Calculated properties

monoclinic Na₂CO₃ by HSE06 → average volume per atom 11.6 Å³/atom; vs experiment: volume 11.39 Å³/atom (110 K, diffraction)
BaO (No. 129) by r2SCAN → average volume per atom 18.5 Å³/atom
Ir₂Co₃Mn₃Zr₂ (No. 160) by r2SCAN → average volume per atom 14.6 Å³/atom
SnMnO₄ (No. 13) by PBE+U → average volume per atom 10.9 Å³/atom
double perovskite IrYSr₂O₆ (No. 14) by r2SCAN → average volume per atom 13.7 Å³/atom
Co₃HfB₂ (No. 191), NM calculation by PBE → average volume per atom 10.2 Å³/atom; vs experiment: Co3HfB2 (P6/mmm): volume 10.27 Å³/atom (diffraction)
DyAlB₂O₆ (No. 5) by r2SCAN+rVV10 → average volume per atom 10.2 Å³/atom
Al2IrO6 (P-31m) by r2SCAN → average volume per atom 9.2 Å³/atom
CuAgK₂O₄ (No. 47) by r2SCAN+rVV10 → average volume per atom 14.5 Å³/atom
WOsLiO₆ (No. 150) by r2SCAN → average volume per atom 10.2 Å³/atom
Bi2UO6 (P-3m1) by r2SCAN → average volume per atom 13.9 Å³/atom
Pb₂BaF₆ (No. 164) by PBE → average volume per atom 21.1 Å³/atom
BiSrO₂Br (No. 107) by PBE → average volume per atom 22.1 Å³/atom; vs experiment: BiSrO2Br (Cmcm): volume 20.88 Å³/atom (diffraction)
AlMoSi (No. 43) by r2SCAN → average volume per atom 14.2 Å³/atom
SrLuCuS3 (Cmcm) by r2SCAN → average volume per atom 21.1 Å³/atom; vs experiment: volume 21.15 Å³/atom (298 K, diffraction)
IrTeCl (C2/m) by r2SCAN+D4 → average volume per atom 23.9 Å³/atom